Compound, Symmetry, Case, Theory, Remark, Result, experiment
Pb2ZrTiO6, Fm-3m, -, r2SCAN meta-GGA, -, volume per atom 13.2 Å3/atom, -
Ni2LaSi2, "P4/nmm, tetragonal", spin-orbit: if heavy, isotropic Eliashberg theory in r2SCAN, -, superconducting critical temperature T_c from the isotropic Eliashberg equations 1.5 K, -
Al4CuCa, "Cmcm, orthorhombic", -, r2SCAN meta-GGA, -, volume per atom 17.9 Å3/atom, -
C54 TiSi2, Fddd, -, DFT (PBEsol), -, elastic shear modulus 120 GPa; elastic modulus 286 GPa, "shear modulus = 116.9 GPa (single crystal, Hill average of Nakamura's measured elastic constants), Young's modulus = 264 GPa (293 K)"
BeMgSe2, "Pna2_1, orthorhombic", carriers: electrons, a thermal average over PBEsol's bands (fitted to HSE06's), -, "m*_cond (electrons, HSE06 bands) 0.231 mₑ", -
α-SrGeO3, -, -, "a photodiode's simulation (drift-diffusion, with HSE06's gap and AMSET on r2SCAN's bands)", "for evenly absorbed light, since the calculation absorbs none", PD bandwidth 0.40 GHz; saturation photocurrent per unit area 121.7 A/cm², -
WDyB4, "Pbam, orthorhombic", -, r2SCAN meta-GGA, 4f moments left out, magnetic moment per atom 0.00 μB/atom, -
Ni3Tl2S2, R-3m, -, r2SCAN+rVV10, the magnetic order is undecided, maximum on-site magnetic moment 0.14 μB; net magnetization 0.04 T; unsigned degree of spin polarisation at E_F 5 %; FM stabilisation energy against the most favourable competing order 1 meV per magnetic atom, -
ZrVCl6, P-31c, -, r2SCAN+D3, -, elastic shear modulus 11 GPa; elastic modulus 26 GPa, -
Ta2CaB6, "Immm, orthorhombic", -, "r2SCAN, with independent particles", -, k_film(365 nm) 2.02; film n at 365 nm 2.52, -
ordoñezite (ZnSb2O6), -, -, Boltzmann equation in r2SCAN, -, "Wigner coherence term as a fraction of the total lattice thermal conductivity at 300 K (r2SCAN, Boltzmann transport) 1.89 %; maximum-to-minimum directional phonon thermal conductivity ratio at 300 K from the r²SCAN functional 1.06; r2SCAN phonon thermal conductivity κ_ph in the direction of poorest heat conduction at 300 K 18.87 W m-1 K-1; mean relative phonon linewidth at 300 K (r2SCAN) 1.1 %; κ_l,avg (300 K, phonon BTE, r2SCAN) 19.24 W m-1 K-1", -
β-B2O3, Cmc21, -, Boltzmann equation in the hybrid HSE06, -, "off-diagonal fraction κ_OD/κ_L at 300 K from phonon Boltzmann transport at the HSE06 level 0.30 %; anisotropy factor κ_lat(max)/κ_lat(min) at T = 300 K from the BTE with the HSE06 hybrid functional 1.15; phonon thermal conductivity κ_ph in the direction where it is lowest, from the Boltzmann equation with HSE06 at 300 K 111.51 W m-1 K-1; average phonon broadening relative to mode frequency at 300 K from the BTE with the HSE06 hybrid functional 0.32 %; direction-averaged lattice thermal conductivity κ_lat at 300 K from the HSE06 phonon BTE 122.34 W m-1 K-1; HSE06 mean lattice thermal conductivity κ_lat at 300 K including boundary scattering in 20 nm grains 21.51 W m-1 K-1", B2O3 (amorphous): thermal conductivity = 0.58 W/(m K) (300 K)